According to r2SCAN meta-GGA, a neutral W vacancy (8-fold site) in Nb2W3 (Fmmm) (35-atom cell, Nb-rich) has a formation enthalpy of 4.16 eV. According to DFT-LDA, a 2D form of WMoSe4 (#6) (thickness 1 layer) (remark: doubtful: it includes the strain energy of another functional's geometry) has an E_form of -0.62 eV/atom. At the r2SCAN0 level, the (100) surface of ZrTiO4 (Pmma) (9.7 Å film) shows a calculated band gap of 4.86 eV. Experiment gives bulk ZrTiO4 (alloy, Pbcn) a band gap of 3.65 eV (diffuse reflectance at room temperature). At the DFT-LDA level, a 2D form of TiMo2VTe8 (#6) (thickness 1 layer) shows a DOS within ~0.2 eV of EF of 0.564 states/eV per atom. At the PET-MAD-S 1.6 (machine-learned potential) level, the N_C defect (site 3 of 3) in NbTi3C4 (#47) (site fraction 1/16) shows a ΔE_sub of -1.82 eV. At the DFT (PBE) level, In2Ga2PSb3 (#25) shows a volume per atom of 30.6 Å3/atom. According to DFT (PBEsol), WMoGeSi3 (#99) has a DOS within ~0.4 eV of EF of 0.154 states/eV per atom. According to DFT (PBE), a (110) film of InP (about 10 Å thick) has a lattice constant a of 3.909 Å, a b-axis length of 5.528 Å, an average nearest-neighbor distance ⟨dNN⟩ of 2.692 Å and a thickness d from the bottommost to the topmost atom of 7.746 Å. According to WC, ZrTiN2 (#187) has a DOS within ~0.4 eV of EF of 0.313 states/eV per atom. At the DFT (PBE) level, the (1 0 0) SrCaTi2O6 surface (#121) (5.4 Å thick layer) shows an E_vac − E_VBM of 5.68 eV. At the PET-OMat-S+D3(BJ) (machine-learned potential) level, the Cl_S defect (site 1 of 2) in 3R-tungsten disulfide (site fraction 1/32) shows a ΔE_sub of 0.71 eV. According to DFT (PBE), Hf2CO (#166) has an elastic constant C13 of 125.7 GPa, an elastic constant C33 of 323.6 GPa, an elastic constant C44 of 112.2 GPa, a ν (Hill average) of 0.268, a polycrystalline P-wave velocity of 5.248 km s⁻¹ and a shear sound speed (polycrystalline) of 2.957 km s⁻¹.